Computed values

Neutral V_Se (site 3 of 3) in ordered GaTe0.5Se0.375S0.125 (space group P1, No. 1) (relative to the pure elements, supercell of 32 atoms) was studied in LDA (remark: doubtful: it includes the strain energy of another functional's geometry), where its defect formation energy equals 2.93 eV.
Nb substituting for Ba in Ba2LaRuO6 (space group R-3) (1 in 8) was studied in PBEsol (remark: not the ground state), where its total spin magnetic moment of the cell equals 9 Bohr magnetons and its maximum site-projected spin moment equals 1.271 Bohr magnetons.
Ru5Ni3 (space group P-6m2, No. 187) was studied in GAM, where its density of states within about 0.2 eV of the Fermi energy equals 1.248 states/eV per atom.
Neutral F_i in SnTe (tin telluride) (space group P-3m1, No. 164) (36-site supercell) was studied in r2SCAN+SOC, where its density of states within about 0.4 eV of the Fermi energy equals 0.165 states/eV per atom.
Experiment gives HfS1.6Se0.4 (alloy, P-3m1) a band gap of 1.73 eV (300 K, optical absorption edge). Within HISS, ordered HfS1.6Se0.4 (space group C2/m, No. 12) is found to have a calculated electronic band gap of 2.05 eV.
Cu4P4As3N5 (space group P1, No. 1) was studied in PBEsol (remark: doubtful: the gap is so narrow that the bands may be inverted), where its directional harmonic mean hole mass ⟨1/m_h*⟩⁻¹ equals 1.112 m0.
Within PET-OMat-S (machine-learned potential), GeSi6C(11-20) (space group R3m, No. 160) (d_slab = 5.5 Å) is found to have an E_surf of 1.10 J/m^2.
Within PBEsol, the (110) surface of Rh2NiAl (space group Fm-3m) (4.2 Å film) is found to have a workfunction of 4.93 eV.
Y4Sc3(100) (space group I4/mmm, No. 139) (d_slab = 8.5 Å) was studied in PBEsol, where its E_surf equals 1.17 J/m^2.
S_As (next to 3 Ga and 1 In) in ordered In0.5Ga0.5As (space group Pmm2, No. 25) (substitution level 1/12) was studied in HSE06 (remark: doubtful), where its ΔE_sub equals 0.49 eV.
Within SevenNet-l3i5 (machine-learned potential), PrCu2Ge2(100) (space group I4/mmm, No. 139) (d_slab = 4.1 Å) is found to have an E_surf of 1.18 J/m^2.
A neutral Sb vacancy (next to 4 Ga) in In3Ga3Al2Sb8 (space group Cm) (48-atom cell, from the pure elements) was studied in PBEsol+D3(BJ) (remark: doubtful: it includes the strain energy of another functional's geometry), where its defect formation energy equals 3.09 eV.
Within r²SCAN, neutral H_i in Zr2TaMoC4 (space group P1, No. 1) (relative to the pure elements, supercell of 32 atoms) is found to have a defect formation energy of 0.93 eV.
Pd8Zn2As (space group Immm, No. 71) was studied in r2SCAN+SOC, where its density of states within about 0.4 eV of the Fermi energy equals 0.414 states/eV per atom.
Hf3MnIr2(110) (space group P4/mmm, No. 123) (d_slab = 4.6 Å) was studied in r²SCAN, where its magnetic moment per atom equals 0.47 μB per atom.
A neutral W vacancy in Ta2WMo (space group Fm-3m) (32-atom cell, from the pure elements) was studied in PBEsol, where its defect formation energy equals 3.40 eV.